Calculated properties

| Compound | Symmetry | System | experimental value | Functional | Remark | Result |
|---|---|---|---|---|---|---|
| (0001)-oriented Zn2SbI surface | P-3m1, no. 164 | - | - | r2SCAN+D4 | - | work function 3.70 eV |
| (10-11)-oriented OsV3Hf2 surface | R-3m, no. 166 | - | - | DFT (r2SCAN) | - | surface energy 2.93 J/m² |
| Cu3Th2CaSi3 | P-6m2, no. 187 | - | - | DFT (r2SCAN) | - | magnetic moment 0.00 μB per atom |
| AlAsO4 | Pnma, no. 62 | - | AlAsO4 (P3121): density = 3.25 g/cm³ | DFT (r2SCAN) | - | density 4.34 g/cm³; energy above competing phases 27 meV/atom; cohesive energy 5.12 eV/atom |
| AlCuSiTe4 | I-4, no. 82 | - | - | r2SCAN+rVV10 | - | formation energy -0.24 eV per atom |
| Cd2Ni4Tb3 | Immm, no. 71 | - | - | DFT (r2SCAN) | 4f moments left out | magnetic moment 0.00 μB per atom |
| BiLuO2Cl2 | P2_1/m, no. 11 | - | - | r2SCAN+D4 | - | density 7.41 g/cm³; energy above competing phases 11 meV/atom |
| InHgAsSe | P-4m2, no. 115 | - | - | DFT (PBE) | - | volume 30.4 Å³ per atom |
| orthorhombic Sb2O3 | Pccn, no. 56 | - | volume = 16.56 Å³/atom (diffraction) | DFT (r2SCAN) | - | volume 17.1 Å³ per atom |
| ClV⁺ in strained 3C-SiC (side: Sn, back: Ge, ε = (+0.3, +2, −2)%) | - | - | - | Our DFT code (PBE, 216 sites) | - | zero-field splitting D 859.3 MHz; contact coupling a of ¹³C at C1 80.0 MHz; dipolar coupling b of ¹³C at C1 19.9 MHz |
| 4-fold coordinated vacancy with a neighboring Sc atom in HfO2 at a relative chemical potential Δμ(O) of −1 eV | - | - | - | hybrid DFT (HSE06) | Fermi level 2 eV below the conduction edge | formation energy 4.12 eV |
| FeLiP | P4/nmm, no. 129 | - | - | DFT (r2SCAN) | - | largest atomic moment 2.37 μB; magnetisation 0.00 T; size of the spin polarisation at Fermi level 0.0 %; lead of parallel spins over the best other order -168 meV per magnetic atom |
| WB3 | P-3m1, no. 164 | - | - | DFT (r2SCAN) | - | volume 8.7 Å³ per atom |
| OsReZr2 | Fm-3m, no. 225 | - | - | DFT (r2SCAN) | - | volume 17.6 Å³ per atom |
| (2/3 CH3 + 1/3 CN)/Ge(111) (ε = +1%) | - | - | - | VASP (HSE06) | - | ionisation potential 5.56 eV |
| BaNaH3 | R-3c, no. 167 | - | - | DFT (r2SCAN) | - | density 3.44 g/cm³; energy above competing phases 23 meV/atom; cohesive energy 2.50 eV/atom |
| WScN3 | R-3, no. 148 | point defect H(i) | - | the study of a defect (r2SCAN, against HSE06's band edges, with one trapped carrier's self-interaction removed) | - | defect's formation energy in mid-gap, under the growth that favours it 0.27 eV |
| CoLa2 | Pnnm, no. 58 | - | - | DFT (PBE) | - | formation energy -0.09 eV per atom |
| (10-1)-oriented Cu2GeI4 surface | C2/m, no. 12 | - | - | optB86b-vdW | - | surface energy 0.22 J/m² |
| Se in Al24Ga16In8N48 at −1% strain | - | - | - | HSE (32% exact exchange) | - | energy over the unstrained binaries 94 meV per cation |
| HfIrSi | Pnma | (112) surface | - | DFT (r2SCAN) | - | surface energy 2.17 J/m² |
| Zr2AsP3 | P4/nmm, no. 129 | - | - | DFT (r2SCAN) | - | formation energy -1.02 eV per atom |
| Zn4Mg3Ge4TeO18 | P3, no. 143 | - | - | DFT (PBEsol) | - | calculated band gap 2.48 eV |
| Zn2Cu3Pt5 | R-3m, no. 166 | - | - | DFT (r2SCAN) | - | density 15.80 g/cm³; energy above competing phases 7 meV/atom; cohesive energy 4.67 eV/atom; states at Fermi level 0.20 per eV per atom |
| Si(O)(O)–Si dimer terminated by HO on the left and SH on the right | - | - | - | DFT (PBE) | - | strain and crowding energy 0.46 eV per dimer |
| Ba2ZrSnO6 | Fm-3m | - | - | DFT (r2SCAN) | - | magnetic moment 0.00 μB per atom |
| K2Na8O5 | I4/m | - | - | DFT (r2SCAN) | - | volume 15.4 Å³ per atom |
| negatively charged NV center in cubic SiC strained by (−1.5%, −1.5%, 0%) with ¹³C and ²⁹Si abundances of 3% and 6% | - | - | - | Our DFT code (PBE, 216 sites) and PyCCE | - | contact coupling a of ¹³C at C1 61.4 MHz; nuclear memories per centre 1.03; Ramsey time T2* 0.435 µs; Hahn-echo time T2 0.959 ms |
| BaLuSb | I4/mmm | - | - | r2SCAN+rVV10 | - | calculated band gap 0.00 eV |
| Zn3Pb8F22 | P2_1/c, no. 14 | - | - | DFT (r2SCAN) | - | formation energy -2.57 eV per atom |
| aluminum on the hydrogen-passivated, 1-atomic-plane-thick silicon film on the (110) face of GaP | - | - | - | DFT (PBEsol) | - | log10 of the density of mid-gap states 13.73 per eV and cm²; work of separation 0.167 J/m² |
| AlZn2LiSe4 | I-4, no. 82 | - | - | DFT (r2SCAN) | - | magnetic moment 0.00 μB per atom |